First-principles data

Formula	Symmetry	System	Method	Bulk modulus [GPa]	observed
YCo2Ge2	I4/mmm	-	r2SCAN meta-GGA	140	-
WVZr	P3m1	-	DFT (PBE)	174	-
Pt2GdGe2	C2/m	-	r2SCAN meta-GGA	141	-
V2BeB2	P4/mbm	-	r2SCAN meta-GGA	245	-
TiFeS2	P2_1/m	-	DFT (PBE)	86	-
TiCoB3	Cmcm	-	r2SCAN meta-GGA	280	-
SrCaPb	Pnma	-	r²SCAN+rVV10	31	-
C40 niobium disilicide	P6_422	-	DFT (PBE)	175	bulk modulus = 191.5 GPa (single crystal, resonant ultrasound spectroscopy)
alpha-praseodymium metaborate	-	-	r²SCAN+rVV10	141	-
VTiPb2O6	Pmm2	-	r²SCAN+U	70	-
LaNaCl4	P3	spin-paired calculation	r²SCAN+rVV10	42	-
CuCoO4H2	Pm	-	r²SCAN+rVV10	182	-